DFT (PBEsol) predicts that trigonal VZrHfSe6 (P3m1) has an energy of formation of -0.81 eV/atom. hybrid DFT (HSE06) gives Ag4Zn2SnSiO8 (P1) a calculated band gap of 1.70 eV. PBEsol+DMFT gives tetragonal NiPt6Fe (P4/mmm) (+1.5% biaxial strain in the (001) plane) a largest lasting moment of a d shell in the paramagnet of 2.713 μB and a largest instantaneous moment of a d shell of 2.887 μB. PET-OMAD-S (machine-learned potential) gives L12 TiIr3 (Pm-3m) (at 2 GPa) a longitudinal speed of sound in a polycrystal of 5.475 km/s, a transverse speed of sound in a polycrystal of 3.175 km/s and an elastic Debye temperature of 435.6 K. PET-OMat-S (machine-learned potential) predicts that ZrFe2Sn (Fm-3m) has a longitudinal speed of sound in a polycrystal of 5.628 km/s, a transverse speed of sound in a polycrystal of 3.318 km/s and an elastic Debye temperature of 442.0 K. Experiment gives unstrained C5H6N2O4 (P-1) a volume of 9.88 Å³/atom (293 K, diffraction). r2SCAN+D3(BJ)-ATM predicts that C5H6N2O4 (P-1) (+2% biaxial strain in the (010) plane) has a volume of 9.5 Å³/atom. MACE-MPA-0 (machine-learned potential) gives tetragonal PbTiMg2 (P4/mmm) an energy of formation of 0.01 eV/atom. DFT (r2SCAN) gives tetragonal PbGaPt2Ca (P4/nmm) (-2.4% biaxial strain in the (001) plane, other dimensions held) a mean distance to the nearest neighbour of 2.720 Å, a shortest distance from Ga to its first shell of neighbours of 2.516 Å and a longest distance from Ga to its first shell of neighbours of 2.516 Å. PET-MAD-S 1.6 (machine-learned potential) predicts that Cu4MgSn (C2/m) has a volume of 14.4 Å³/atom. MN15 gives CsCrTe2 (R3m) (at 1.5 GPa) a largest spin moment on one atom of 3.681 μB. DFT-LDA predicts that YMn2PbSi (I4mm) (remark: not the ground state) has an energy of formation of -0.20 eV/atom. optB88-vdW predicts that trigonal Hg2PbTe3 (P-3m1) has a density of states within about 0.2 eV of the Fermi level of 0.383 states/eV per atom. DFT (PBEsol) gives hexagonal Ti4C2PSe (P-6m2) a volume of 12.6 Å³/atom. hybrid DFT (HSE06) gives tetragonal GaCa3 (P4/mmm) a lowest optical phonon at the zone centre (negative if imaginary) of 88.15 cm⁻¹. HISS predicts that tetragonal InCd4Ba2Si3 (P-4m2) (on the lattice of Ba2Ag4InSi3) has a density of states within about 0.2 eV of the Fermi level of 0.236 states/eV per atom. DFT (PBEsol) predicts that trigonal Al2TaTi3C2 (P3m1) has a volume of 13.7 Å³/atom.